{"formula": "TaN", "sg": "P-62m", "case": "-1.6% biaxial strain in the (0001) plane", "xc": "TM", "volume [Å³/atom]": 11.1, "lab value": "unstrained TaN (P-62m): volume = 11.34 Å³/atom (diffraction)"}
{"formula": "Al3VO4Cl4", "sg": "Fmm2", "case": "same cell size and shape as Sc3VO4Cl4", "xc": "r²SCAN0", "net moment [μB/atom]": 0.17}
{"formula": "LiZrCu4", "sg": "F-43m", "xc": "BLYP", "energy of formation [eV/atom]": -0.16}
{"formula": "AuSiAs", "sg": "R3m", "case": "ε_[11-20] = +1.5%, uniaxial", "xc": "r²SCAN+SOC", "volume [Å³/atom]": 22.8}
{"formula": "CaGd2InS", "sg": "P4/mmm", "xc": "MS0", "remark": "not the ground state", "volume [Å³/atom]": 29.0}
{"formula": "AlSiP", "sg": "P3m1", "case": "-1.5% uniaxial strain along [0001]", "xc": "HSE06", "calculated band gap [eV]": 1.67}
{"formula": "gamma′-Fe4N", "sg": "Pm-3m", "xc": "HSE06", "volume [Å³/atom]": 11.1, "lab value": "Fe4N (P-43m): volume = 10.89 Å³/atom (diffraction)"}
{"formula": "RbNaCdTe2", "sg": "I-4m2", "xc": "PBEsol", "hole mass (harmonic mean over directions) [m_e]": 0.304, "shear modulus (Hill average) [GPa]": 8.37, "Young's modulus (Hill average) [GPa]": 21.83, "elastic constant C11 [GPa]": 39.21, "elastic constant C12 [GPa]": 9.59}
{"formula": "Pd3IrGeSi3", "sg": "R3", "xc": "PBEsol", "density of states within about 0.2 eV of the Fermi level [states/eV per atom]": 0.355}
{"formula": "RaAuSeF", "sg": "P4/nmm", "case": "-1.5% biaxial strain parallel to (110), zero out-of-plane strain", "xc": "r2SCAN", "remark": "without LO-TO splitting", "top optical phonon [cm-1]": 257}
{"formula": "Mo4W5", "sg": "P-3m1", "xc": "optB88-vdW", "density of states within about 0.2 eV of the Fermi level [states/eV per atom]": 0.538}
{"formula": "Ra2LaSbO6", "sg": "R-3", "case": "ε_[11-20] = -1.5%, uniaxial", "xc": "PBEsol", "volume [Å³/atom]": 16.3}
{"formula": "KTlCu2BrCl3", "sg": "P1", "xc": "PBEsol", "static permittivity": 10.1}
{"formula": "FrKTiCl6", "sg": "F-43m", "xc": "EV93", "calculated smallest direct gap [eV]": 2.431}
{"formula": "AgIn2NiBi2", "sg": "F222", "xc": "BEEF-vdW", "volume [Å³/atom]": 24.2}
{"formula": "Sr2Fe2OS2Br2", "sg": "I4/mmm", "xc": "r²SCAN+rVV10", "net moment [μB/atom]": 0.86}